First-principles data

Formula, Symmetry, System, Method, Remark, Result, expt.
monoclinic F2I2O6Sn, P21, -, HISS, -, computed band gap 5.79 eV, band gap = 4.08 eV
Ca3MgN, Pm-3m, "Bi substituting for Mg, 1 in 8", DFT (r2SCAN), -, energy of substitution -2.88 eV, -
Magnéli phase O11Ti6, P-1, "Cl dopant on an O site (site 3 of 11), site fraction 1/22", AM05, -, mean density of states in a window of roughly ±0.4 eV centred on EF 0.525 states/eV per atom; spin polarization near EF 24.02 %; net magnetic moment of the simulation cell (spin only) 2.971 μB; largest atomic spin magnetic moment 0.504 μB, -
tetragonal intermetallic Ir2Pt, I4/mmm, "Ni dopant on a Pt site, site fraction 1/9", hybrid DFT (HSE06), doubtful, net magnetic moment of the simulation cell (spin only) 4.009 μB, -
orthorhombic intermetallic MnNi5, Cmmm, "(100)-oriented surface, 7.0 Å thick layer", DFT-PBEsol, -, mean density of states in a window of roughly ±0.2 eV centred on EF 1.523 states/eV per atom; largest atomic spin magnetic moment 3.743 μB, -
trigonal intermetallic Ag4Cu5, P3m1, "Mg dopant on an Ag site (site 2 of 4), 25% Mg doping", vdW-DF-cx, -, mean density of states in a window of roughly ±0.4 eV centred on EF 0.297 states/eV per atom, -
monoclinic Mg3S2Se, Cc, "(010)-oriented surface, 18.3 Å thick layer", SCAN+rVV10, -, VBM depth below vacuum 6.57 eV, -
monoclinic nickel tungsten oxide (NiWO4), P2/c, -, hybrid DFT (HSE06), not the ground state, min. internuclear distance 1.789 Å, -